Computed values

Within the study of adsorption in HSE06 (starting from r2SCAN's structures), the (010) face of wurtzite-stannite Cu2MgSiS4 is found to have a hybrid-DFT (HSE06) adsorption energy for *H of 1.54 eV.

Within r2SCAN, quasi-harmonic to first order, MAX-phase Zr2InN is found to have a mean linear thermal expansion coefficient at 300 K from r2SCAN of 8.2 10⁻⁶/K, an average linear thermal expansion coefficient from 300 to 1000 K calculated with r2SCAN of 9.0 10⁻⁶/K, a r2SCAN Grüneisen parameter γ at 300 K of 1.63 and a thermal pressure coefficient αK_T at 300 K calculated with r²SCAN of 3.42 MPa/K.

Within r2SCAN, Cr4GaAlC2 (P-6m2) is found to have a maximum local moment m_max of 1.42 Bohr magnetons, a magnetisation μ_0M of 0.00 T, a magnitude of the spin polarization at the Fermi level of 0.00 % and an E(lowest non-FM order) − E(FM) of -74 meV per magnetic atom.

Within HSE06, monoclinic Cd2Si2As3P (C2) is found to have a calculated energy band gap of 1.7 eV.

K2GeTe4 (P21/c) was studied in r2SCAN+rVV10, where its incompressibility equals 15 GPa.

Within r2SCAN, tetragonal chromium monoxide (P4_2/mmc) is found to have a calculated minimum direct band gap of 1.04 eV.

triclinic Ba8V2ON8 (P-1) (no spin) was studied in r2SCAN+rVV10, where its incompressibility equals 52 GPa.

monoclinic magnesium metaniobate (P2_1/c) was studied in HSE06, where its calculated minimum direct band gap equals 4.30 eV, its calculated band-gap energy (incl. SOC) equals 4.21 eV, its volumetric mass density equals 4.94 g/cm^3 and its energy above the convex hull of competing phases equals 26 meV/atom. Measurements on MgNb2O6 (Pbcn) find an optical gap of 4.2 eV (single crystal, 15 K, optical absorption edge). Measurements on MgNb2O6 (magnocolumbite, Pbcn) find a density of 4.99 g/cm³.

hexagonal vanadium digermanide (P6_222) was studied in PBEsol, where its incompressibility equals 150 GPa.

monoclinic AgZn3InS5 (P2_1) was studied in r2SCAN, where its high-frequency dielectric constant ε_∞ (r2SCAN) equals 5.77.

Within r2SCAN, the (121) face of tetragonal Be15Sn16BP32 (P-4) is found to have a surface energy σ of 1.0 J m⁻².

Within r2SCAN, an interstitial aluminum atom in rhombohedral ordered Zr0.75Ti0.25N (R-3m) is found to have an Al binding energy (one added atom) of -5.61 eV, an intercalation voltage for one added Al atom of -1.87 V, a relaxation volume of one Al interstitial of 19.5 Å^3 and a net cell magnetic moment change ΔM for one added Al atom of 0.00 Bohr magnetons.

Within r2SCAN, the (011) surface of K2MnO4 (Pnma) is found to have a work function Φ of 3.8 eV.

monoclinic ZnRuO4 (P2/c) was studied in r2SCAN+U, where its ΔE_f equals -1.0 eV/atom.

triclinic In8Tc(PF6)7F6 (P1) was studied in r2SCAN, where its volumetric mass density equals 3.66 g/cm^3, its energy above the convex hull of competing phases equals 105 meV/atom and its cohesive energy equals 4.01 eV/atom.

Within r2SCAN+rVV10, orthorhombic CuPtAsSe2 (Cmc2_1) is found to have an average volume per atom of 19 Å³/atom.